Computed values

marcasite-type OsP₂ in No. 58; GGA-PBE; average volume per atom: 15 A^3/atom; vs lab value: volume = 14.45 Å³/atom (120 K, diffraction)
Rb₄WSeO₆ in No. 143; DFT-LDA; average volume per atom: 21 A^3/atom